Computed values

Within rVV10, Ta2VC3 [Immm, no. 71] (+2.4% biaxial strain in (100), no Poisson relaxation) is found to have a calculated band gap of 0.00 eV.
HfTa2C3 [P-3m1] (-1.2% biaxial strain in the (0001) plane) was studied in PBE, where its lattice constant a equals 3.167 Å, its lattice constant c equals 7.911 Å, its density equals 13.93 g/cm³, its mean distance to the nearest neighbour equals 2.244 Å, its shortest distance from Hf to its first shell of neighbours equals 2.294 Å and its longest distance from Hf to its first shell of neighbours equals 2.294 Å.
InAl2P2As [P3m1, no. 156] was studied in TPSS, where its electron effective mass equals 0.34 electron masses.
rhombohedral BFO ((0001) in-plane biaxial strain of -0.75%) was studied in PBEsol, where its volume equals 12.0 Å³ per atom. As measured, unstrained BiFeO3 (R3c) has a volume of 12.48 Å³/atom (diffraction).
Within LDA, FeNi2 [Fmmm, no. 69] is found to have a magnetic moment of 1.31 μB per atom. Experimentally, FeNi2 (alloy, Fm-3m) has a saturation moment per atom of 1.444 μB (2 K, SQUID).
A two-dimensional crystal of vanadium(III) chloride was studied in BLYP, where its magnetic moment equals 0.50 μB per atom.
Mo4S4SeTe3 [P3m1, no. 156] ((0001) in-plane biaxial strain of -1%) was studied in rev-vdW-DF2, where its strain normal to the (0001) plane equals 0.418 %.
Within r2SCAN, WC-type vanadium monocarbide is found to have a lowest optical phonon at the zone centre (negative if imaginary) of 468.4 cm⁻¹.
Within CHGNet 0.3.0+D3(BJ) (machine-learned potential), ScHO2 [Cmc21, no. 36] (at 6 gigapascals) is found to have a volume of 9.7 Å³ per atom.
A two-dimensional crystal of Ge2SeTe (+1% equibiaxial in-plane strain) was studied in rev-vdW-DF2, where its electron affinity equals 3.89 eV.
Within r2SCAN, Ca3VO4F [I4/mcm, no. 140] is found to have a magnetic moment of 0.22 μB per atom.
A7 antimony ((0001) in-plane biaxial strain of +1%) was studied in PBE, where its volume equals 32.1 Å³ per atom. As measured, unstrained Sb (R-3m) has a volume of 30.20 Å³/atom (diffraction).
NbSnS4 [P-6m2, no. 187] was studied in LDA, where its density of states within about 0.2 eV of the Fermi level equals 0.644 states/eV per atom.
Within PET-MAD-S 1.6 (machine-learned potential), InAl2N3 [Cc, no. 9] ((010) in-plane biaxial strain of +1.5%) is found to have a volume of 12.1 Å³ per atom.
Within LAK, chalcopyrite magnesium silicon nitride is found to have a volume of 10.6 Å³ per atom.
A two-dimensional crystal of CdHgBr4 was studied in PBEsol, where its lattice constant a equals 3.999 Å, its lattice constant b equals 6.936 Å, its mean distance to the nearest neighbour equals 2.780 Å and its height between the outermost atoms equals 3.148 Å.